Computed values

Q: What does r2SCAN give for TlPbCu2F8 (I-4)?
A: The average volume per atom is 14.0 A^3/atom.

Task: estimate the r2SCAN result for BaPt4Si12 (Im-3, No. 204).
Answer: average volume per atom 17.6 A^3/atom

Q: What does r2SCAN give for MgNbZnIn (Pmmm, No. 47)?
A: The average volume per atom is 18.0 A^3/atom.

Q: What does r2SCAN give for yttrium trialuminide (YAl3) (P6_3/mmc, No. 194)?
A: The average volume per atom is 19.2 A^3/atom.

Task: estimate the r2SCAN result for LaPt2Au3 (P6/mmm, No. 191).
Answer: average volume per atom 20.0 A^3/atom

Task: estimate the r2SCAN result for SrRhGa3 (I4mm, No. 107).
Answer: average volume per atom 20.2 A^3/atom

Task: estimate the r2SCAN result for palladium diselenide (PdSe2) (Pbcn, No. 60).
Answer: average volume per atom 20.8 A^3/atom
In the lab, PdSe2 (Pbca) shows a volume of 21.20 Å³/atom (diffraction).

Q: What does r2SCAN give for HfTiMn2 (P4/mmm, No. 123)?
A: The average volume per atom is 16.3 A^3/atom.

Q: What does r2SCAN give for SrSnSe2F (P4/nmm, No. 129)?
A: The average volume per atom is 24.2 A^3/atom.

Task: estimate the r²SCAN+rVV10 result for Sc2GeAt2 (R-3m).
Answer: average volume per atom 29.7 A^3/atom

Q: What does r²SCAN+U give for Li2MgVO4 (P2/m, No. 10)?
A: The average volume per atom is 8.8 A^3/atom.

Task: estimate the r2SCAN result for Hf2PdGa (P4/mmm, No. 123).
Answer: average volume per atom 17.9 A^3/atom

Q: What does r²SCAN+rVV10 give for Tl4HgCl6 (P4/mnc, No. 128)?
A: The average volume per atom is 27.8 A^3/atom.

Q: What does r2SCAN give for Ni2Cu3Al3 (P-62m, No. 189)?
A: The average volume per atom is 12.3 A^3/atom.

Q: What does r2SCAN give for Zr5C4 (R-3m, No. 166)?
A: The average volume per atom is 14.6 A^3/atom.

Q: What does r²SCAN+rVV10 give for C5H6N4OS (C2/c, No. 15)?
A: The average volume per atom is 10.0 A^3/atom.
Experiment gives C5H6N4OS (C2/c) a volume of 10.54 Å³/atom (diffraction).